Computed values

Calculations on Ga6MgTi (P4/mmm) with r2SCAN+D3(BJ) yield a near-Fermi-level density of states (DOS, window half-width ≈ 0.2 eV) of 0.353 states/eV per atom.
With r2SCAN+rVV10, we obtain for Ge9Si (I-4m2) (remark: doubtful) an electron effective mass m* of 0.14 m_e.
With DFT (r2SCAN), we obtain for BiLiNa2 (P6_3/mmc) an orientationally averaged effective hole mass (harmonic average) of 0.220 m_e.
Calculations on BrCl2Ti (P1) with BEEF-vdW yield a calculated band gap of 0.00 eV.
Calculations on Zr3As4 (I-43d) with PET-OMat-S (machine-learned potential) (remark: without LO-TO splitting) yield a maximum zone-center phonon frequency (no LO-TO splitting) of 199 1/cm.
With PET-OMAD-S (machine-learned potential), we obtain for Li2Na2P2Sr (R-3m) a wavenumber of the lowest-lying optical phonon at the Brillouin zone centre (negative if imaginary) of 105.7 1/cm.
Calculations on AgS4Sn2Y (P2/m) (+1% uniaxial strain along [001]) with DFT (r2SCAN) yield a wavenumber of the lowest-lying optical phonon at the Brillouin zone centre (negative if imaginary) of -54.08 1/cm.
With DFT (r2SCAN), we obtain for Ba2TlTaO6 (Fm-3m) a volume of 15.0 Å3/atom.
Calculations on NbCu2 (Immm) with PET-OMat-S (machine-learned potential) (remark: doubtful: it relaxed to a cell whose proportions differ from the given one's by over 8%) yield a wavenumber of the lowest-lying optical phonon at the Brillouin zone centre (negative if imaginary) of 149.2 1/cm.
With hybrid DFT (HSE06), we obtain for In5P4Sb (Cm) a wavenumber of the lowest-lying optical phonon at the Brillouin zone centre (negative if imaginary) of 46.69 1/cm.
Experimentally, unstrained KNbO3 (P4mm) has a volume of 12.98 Å³/atom (diffraction). With DFT (LDA), we obtain for tetragonal perovskite KNbO3 (-1.5% uniaxial strain along [001]) (remark: doubtful) a volume of 12.3 Å3/atom.
With MACE-MPA-0 (machine-learned potential), we obtain for PtNiSi2 (Pmn21) a ΔHf of -0.58 eV/atom.
In the lab, unstrained Cu2Se4SnZn (I-4) shows a highest zone-centre phonon of 236 cm⁻¹ (powder, Raman). With DFT (r2SCAN), we obtain for kesterite-type Cu2Se4SnZn (+1% biaxial strain in the (100) plane) (remark: without LO-TO splitting) a maximum zone-center phonon frequency (no LO-TO splitting) of 223 1/cm.
Calculations on YPt2Al3 (P6/mmm) with vdW-DF3-opt2 yield a near-Fermi-level density of states (DOS, window half-width ≈ 0.2 eV) of 0.406 states/eV per atom.
Calculations on InNi3 (Pm-3m) with BEEF-vdW yield a near-Fermi-level density of states (DOS, window half-width ≈ 0.4 eV) of 1.149 states/eV per atom, a spin polarization near EF of -32.58 % and a max. atomic spin moment ms of 0.256 μ_B.
Calculations on Cd2Hg2ZnS5 (I-4m2) with hybrid DFT (HSE06) yield a volume of 24.5 Å3/atom.
With PET-MAD-S 1.6+D3(BJ) (machine-learned potential), we obtain for Cs4SiGeS6 (Cm) (at 4 GPa) a volume of 28.4 Å3/atom.
Calculations on BaGeN2 (P4/nmm) with SevenNet-0 (machine-learned potential) yield a ΔHf of -0.32 eV/atom.
With DFT (PBEsol), we obtain for Na2AgAuTe2 (P-6m2) a volume of 25.9 Å3/atom.
With DFT (r2SCAN), we obtain for Co2RhSnY2 (C2/m) (remark: doubtful: it relaxed to a cell whose proportions differ from the given one's by over 8%) a K0 of 105 GPa.
With hybrid DFT (HSE06), we obtain for Ca2Pd3Au (R-3m) a calculated band gap of 0.00 eV.
Calculations on KCuInGaTe4 (I-4) with hybrid DFT (HSE06) (remark: doubtful: it relaxed to a cell whose proportions differ from the given one's by over 8%) yield a ΔHf of -0.51 eV/atom.
Calculations on Ge3S2Se (Cmcm) with optB88-vdW (remark: doubtful: it includes the strain energy of another functional's geometry) yield a ΔHf of -0.35 eV/atom.
With DFT (r2SCAN), we obtain for AuC4K3N4 (R3c) a wavenumber of the lowest-lying optical phonon at the Brillouin zone centre (negative if imaginary) of 33.28 1/cm, a ⟨ε∞⟩ of 2.559, a n∞ (orientational average) of 1.600 and a signed birefringence (nε − nω) of -0.021.